{"compound": "HfCl4 (hafnium tetrachloride)", "space_group": "P2/c", "method": "PBE+D3(BJ)", "atomic volume [Å³/atom]": 27.3, "experimental value": "volume = 27.35 Å³/atom (diffraction)"}
{"compound": "ordered Si0.875Ge0.125", "space_group": "P-43m", "system": "neutral Ge-on-Si antisite defect (next to 1 Ge and 3 Si), supercell of 32 atoms", "method": "DFT-PBE", "avg. 1NN radial relaxation around the defect (+ outward, − inward) [Å]": 0.043, "largest displacement magnitude among host-lattice atoms [Å]": 0.043}
{"compound": "body-centered cubic tungsten", "system": "neutral interstitial W, 32-atom supercell, referenced to the pure elements", "method": "GFN1-xTB (tight binding)", "formation energy E_f [eV]": 12.87}
{"compound": "wurtzite copper(I) chloride", "system": "(10-10)-oriented surface, slab thickness = 6.6 Å", "method": "DFT-PBEsol", "electron affinity [eV]": 4.08}
{"compound": "Ni3PtSi4", "space_group": "Pm", "system": "neutral Pt-on-Ni antisite (site 2 of 3), 32-atom cell", "method": "DFT-PBEsol", "D(E) averaged from about 0.4 eV below to about 0.4 eV above EF [states/eV per atom]": 0.273}
{"compound": "InGaAs2", "space_group": "P3m1", "system": "(11-20) surface, 10.3 Å film", "method": "DFT-r2SCAN", "surface energy σ [J/m²]": 0.50}
{"compound": "AgMg", "space_group": "R-3m", "method": "BLYP", "remark": "doubtful", "avg. Fermi velocity vF [10⁵ m/s]": 11.24}
{"compound": "ordered In0.25Ga0.25Al0.5N", "space_group": "P3m1", "method": "HSE06@PBE", "calculated energy gap [eV]": 2.32}
{"compound": "GaNbS2Se2", "space_group": "Pm", "system": "sheet, 2 layers", "method": "DFT (LDA)", "remark": "doubtful", "work function [eV]": 5.60}
{"compound": "BiScSb2Te6", "space_group": "Cm", "system": "nanosheet, 1-layer-thick film", "method": "DFT (LDA)", "calculated minimum direct band gap [eV]": 1.115}
{"compound": "AuBe", "space_group": "P213", "system": "Ga substituting for Au, 1 in 16", "method": "DFT-PBEsol", "remark": "doubtful", "substitution energy [eV]": 0.27}
{"compound": "NbS2", "space_group": "P63/mmc", "system": "Bi substituting for Nb, 1 in 8", "method": "PET-OMat-S (machine-learned potential)", "remark": "doubtful: it includes the strain energy of another functional's geometry", "substitution energy [eV]": 4.64}